When rhombohedral GaScO3 (space group R32) is calculated with PBE, the bulk modulus is 184 GPa.
When rhombohedral Ga3In2PSb4 (space group R3m) is calculated with PBE, the energy of formation is -0.11 eV/atom.
When an isolated sheet of GaInSe2 (+0.75% biaxial strain in its plane) is calculated with optB86b-vdW, the energy relative to the unstrained cell is 0.810 meV/atom and the mean in-plane stress, positive in tension is 0.557 N/m.
We ran PBE on LiMgPdCd (space group F-43m) and found that its volume is 17.2 Å³/atom.
We ran GLLB-SC on monoclinic Ge4SSe2Te (space group Pm) and found that its hole mass (harmonic mean over directions) is 0.575 m_e.
When Y2Se3 (space group Pnma) is calculated with LDA (remark: doubtful: the gap is so narrow that the bands may be inverted), the mean electron mass is 0.40 m_e.
In the lab, CdSnO3 (perovskite) shows a band gap of 3.0 eV. When CdSnO3 (space group R32) is calculated with PBEsol, the computed band gap is 0.49 eV.
We ran PBE+U on monoclinic Mn6Rb2O13 (space group C2/m) and found that its largest spin moment on one atom is 3.420 μB.
When tetragonal SnBi2PbO6 (space group P4/mmm) is calculated with r²SCAN, the density of states within about 0.2 eV of the Fermi level is 0.155 states/eV per atom.
Measurements on unstrained ZrO2 (tetragonal, P42/nmc) find a highest zone-centre phonon of 648 cm⁻¹ (powder, Raman spectroscopy). We ran PBE on tetragonal ZrO2 (zirconium(IV) oxide) (space group P4_2/nmc) (-0.75% biaxial strain in the (110) plane) (remark: without LO-TO splitting) and found that its top optical phonon is 627 cm-1.
We ran r²SCAN on monoclinic Sc2GeSiO7 (space group Cm) (remark: without LO-TO splitting) and found that its top optical phonon is 1105 cm-1.
When tetragonal Co6GeSi (space group P4/mmm) is calculated with PET-OMat-S (machine-learned potential), the shear modulus (Hill average) is 58.69 GPa, the Young's modulus (Hill average) is 157.7 GPa, the elastic constant C11 is 199.0 GPa, the elastic constant C12 is 145.6 GPa, the elastic constant C13 is 154.7 GPa and the elastic constant C33 is 199.4 GPa.
We ran PBEsol on hexagonal RhHfGe (space group P-62m) (-3% biaxial strain in the (0001) plane, other dimensions held) and found that its density of states within about 0.2 eV of the Fermi level is 0.549 states/eV per atom, its energy relative to the unstrained cell is 42.54 meV/atom and its mean in-plane stress, positive in tension is -15.32 GPa.
We ran PET-OMat-S (machine-learned potential) on orthorhombic TiZrSi2 (space group Pmc2_1) and found that its energy of formation is -0.82 eV/atom.
Experimentally, Tl (P63/mmc) has a bulk modulus of 35.9 GPa (300 K). When Tl (space group P63/mmc) is calculated with PBEsol, the bulk modulus is 36 GPa.
When tetragonal MoTiN (space group I4_1md) (+0.8% biaxial strain in the (001) plane) is calculated with SevenNet-l3i5 (machine-learned potential), the volume is 12.3 Å³/atom.
When tetragonal Ni8CoFe2Mn (space group P4/mmm) is calculated with PBE, the lattice constant a is 3.543 Å, the lattice constant c is 10.70 Å, the density is 8.599 g/cm³, the mean distance to the nearest neighbour is 2.494 Å, the shortest distance from Fe to its first shell of neighbours is 2.490 Å and the longest distance from Fe to its first shell of neighbours is 2.514 Å.
When bronze-phase titanium(IV) oxide (at 6 GPa) is calculated with GFN1-xTB (tight binding), the lowest optical phonon at the zone centre (negative if imaginary) is 115.6 cm⁻¹.
We ran PBE on orthorhombic InCu3Sr2O7 (space group Pmmm) (at 2 GPa) and found that its density of states within about 0.4 eV of the Fermi level is 0.259 states/eV per atom.
We ran r2SCANh on tetragonal Ti2HfBa3O9 (space group P4mm) and found that its computed smallest direct gap is 3.226 eV.
We ran SevenNet-0+D3(BJ) (machine-learned potential) on Ga3AlO6 (space group Cm) (-2% uniaxial strain along [001]) and found that its energy relative to the unstrained cell is 2.677 meV/atom and its uniaxial stress, positive in tension is -4.154 GPa.
We ran PBE on trigonal MoCrN2 (space group P-3m1) (-0.75% biaxial strain in the (11-20) plane) (remark: doubtful) and found that its volume is 9.0 Å³/atom.
We ran PBEsol on BaNbPt4 (space group F-43m) and found that its density of states within about 0.2 eV of the Fermi level is 1.154 states/eV per atom.
Experiment gives NaS (P-62m) a density of 2.01 g/cm³ (α, Na2O2 type) and a = 7.629, c = 5.394 Å (X-ray rotation and powder photographs). When alpha-disodium disulfide is calculated with PBEsol, the density is 2.085 g/cm³, the mean distance to the nearest neighbour is 2.505 Å, the lattice constant a is 7.594 Å, the lattice constant c is 5.267 Å and the shortest distance from Na to another atom is 2.830 Å.
In experiments on unstrained BaTiO3 (Amm2), the volume is 12.85 Å³/atom (diffraction). When orthorhombic BaTiO3 (barium metatitanate) (space group Amm2) (-1.2% biaxial strain in the (001) plane) is calculated with PBE, the volume is 13.2 Å³/atom.
When Au4InGe (space group P-6m2) is calculated with PBE, the density is 14.01 g/cm³, the mean distance to the nearest neighbour is 2.809 Å, the lattice constant a is 4.818 Å, the lattice constant c is 5.749 Å and the mean distance from the Au site to its first shell of neighbours is 2.979 Å.
When MgTiO3 (geikielite, R-3) is measured, the band gap is 3.7 eV. We ran PBEsol0 on tetragonal MgTiO3 (magnesium titanium trioxide) (space group P4mm) and found that its computed band gap is 5.45 eV.
Measurements on unstrained Cu2O (Pn-3m) find a volume of 12.96 Å³/atom (diffraction). We ran MACE-MPA-0 (machine-learned potential) on cuprite (red copper oxide) (+4.5% uniaxial strain along [110]) and found that its volume is 13.2 Å³/atom.
We ran PET-OMat-S (machine-learned potential) on DyFeNi4 (space group P-6m2) and found that its energy of formation is -0.25 eV/atom.
In experiments on FeSe2 (Pnnm), the bulk modulus is 114.1 GPa (marcasite, single crystal, 298 K, third-order Birch-Murnaghan fit, K0' fixed at 4.6, single-crystal X-ray diffraction). We ran LDA on ferroselite (iron diselenide) and found that its bulk modulus is 145 GPa.
We ran PBEsol on monoclinic Zn2GeSiN4 (space group Pc) (-2.4% uniaxial strain along [001]) and found that its computed smallest direct gap is 2.554 eV.
When LuAlO3 (space group R-3c) is calculated with PBE0, the computed smallest direct gap is 7.715 eV.